Computed values

2H-tin disulfide, strained +1.8% in shear between [1-100] and [0001] / PBE0 / theoretical smallest direct gap: 3.409 eV; vs experimental value: unstrained SnS2 (P-3m1): smallest direct gap 2.88 eV (optical measurement)
cubic diamond (carbon), biaxially strained by +2.4% in the (001) plane / PBE / theoretical smallest direct gap: 4.993 eV; vs experimental value: unstrained C (diamond, Fd-3m): smallest direct gap 7.3 eV (Γ25'v to Γ15c)
AlS, sheet / LDA / theoretical smallest direct gap: 3.029 eV
O6 Pb1 Sc2 Ti1 (R32, rhombohedral), 6 GPa / HSE06 / theoretical smallest direct gap: 2.864 eV
AlN (aluminum nitride) / GW (G0W0@PBE) / theoretical smallest direct gap: 5.980 eV; vs experimental value: band gap 6.23 eV (wurtzite, direct)
Cd6 S1 Se1 Te4 (P3, trigonal) / PBE0@PBE / theoretical smallest direct gap: 1.820 eV
Sr2HfSnO6 (Fm-3m) / revPBE / theoretical smallest direct gap: 4.223 eV
Ge1 N4 Pb2 Zr1 (Cm, monoclinic), biaxially strained by -1% in the (100) plane / HSE06@PBE / theoretical smallest direct gap: 2.977 eV
ZnSiO3 (zinc metasilicate) (Cm, monoclinic) / HSE06@PBE / theoretical smallest direct gap: 3.005 eV
Al2ScInN4 (P2/m), +2.4% uniaxial strain along [001] / LDA / theoretical smallest direct gap: 1.775 eV
cubic cesium lead chloride (Pm-3m, cubic) / GW (G0W0@PBE) / theoretical smallest direct gap: 3.529 eV
MoTe2 (molybdenum ditelluride), isolated sheet / PBE / theoretical smallest direct gap: 1.011 eV
SiGe (Cm) / GFN1-xTB (tight binding) / theoretical smallest direct gap: 0.239 eV
Mo1 S1 Te3 W1 (P3m1, trigonal), biaxially strained by -1% in the (0001) plane / PBEsol0 / theoretical smallest direct gap: 1.556 eV
K1 Na1 O1 (F-43m, cubic), 10 GPa / HSE06@PBE / theoretical smallest direct gap: 4.329 eV
Mo1 O6 W1 (P4mm, tetragonal), biaxially strained by -1% in the (001) plane / PBEsol0 / theoretical smallest direct gap: 1.877 eV
YScO3 (yttrium scandate) (P2/m, monoclinic), biaxially strained by +0.5% in the (001) plane / LDA / theoretical smallest direct gap: 3.862 eV
Al1 Ga2 N3 (P3m1, trigonal) / r2SCAN / theoretical smallest direct gap: 2.909 eV; vs experimental value: Al1 Ga2 N3 (alloy, P63mc): band gap 4.09 eV (film, photoluminescence peak)
Pt1 S4 Se2 Sn2, isolated sheet, both in-plane lattice constants changed by +1.6% / PBE / theoretical smallest direct gap: 1.707 eV
Al5 As4 In1 P2 (Pmm2, orthorhombic), biaxially strained by +1.2% in the (010) plane / PBEsol / theoretical smallest direct gap: 1.281 eV
Mo4Se3S5 (Cm), -3.6% biaxial strain in the (100) plane, other dimensions held / LDA / theoretical smallest direct gap: 1.186 eV
Mg1 O2 Zn1 (P3m1, trigonal) / HSE06@PBE / theoretical smallest direct gap: 3.302 eV; vs experimental value: Mg1 O2 Zn1 (alloy, P63mc): band gap 4.5 eV (film)
Ba2 O9 Sn3 Sr1 (Cmmm, orthorhombic) / PBEsol / theoretical smallest direct gap: 1.156 eV
Hf1 Se8 Sn1 Zr2 (Cm, monoclinic) / rev-vdW-DF2 (remark: doubtful: the gap is so narrow that the bands may be crossed or inverted) / theoretical smallest direct gap: 0.414 eV
BiTeI (bismuth telluroiodide), isolated sheet / HSE06@PBE / theoretical smallest direct gap: 2.414 eV
Mg2 S6 Ti1 Zr1 (R3, rhombohedral) / PBE / theoretical smallest direct gap: 1.387 eV
alpha-quartz GeO2 (P3221) / PBE0@PBE / theoretical smallest direct gap: 5.911 eV; vs experimental value: band gap 6.6 eV (hexagonal, quartz type)
Hf1 O8 Ti3 (P-42m, tetragonal) / GW (G0W0@PBE) / theoretical smallest direct gap: 4.095 eV
Mg5 Se8 Zn3 (R3m, rhombohedral) / PW91 / theoretical smallest direct gap: 0.515 eV
ZnSnPb2O4 (I4mm) / PBE / theoretical smallest direct gap: 1.270 eV
Na2CO3 (sodium carbonate) (C2/m, monoclinic), +1.5% (001) biaxial strain, out-of-plane dimension fixed / PBE / theoretical smallest direct gap: 3.775 eV
tetragonal barium titanate / r²SCAN+SOC / theoretical smallest direct gap: 2.665 eV; vs experimental value: smallest direct gap 3.05 eV (298 K, optical absorption)